KCrO2 (R-3m): calculated and measured properties

Curie-Weiss temperature
- calculated, r2SCAN+U: -9.3 K
- lab: -220 K (from the magnetic susceptibility)
- lab: -160 K

Volume
- calculated, DFT-HSE06: 11.95 Å³/atom
- calculated, DFT-r2SCAN: 11.94 Å³/atom
- calculated, r2SCAN+U+rVV10: 11.86 Å³/atom
- calculated, DFT-PBE: 12.24 Å³/atom
- calculated, r2SCAN+rVV10: 11.81 Å³/atom
- calculated, r2SCAN+U: 12.02 Å³/atom
- lab: 11.97 Å³/atom (diffraction)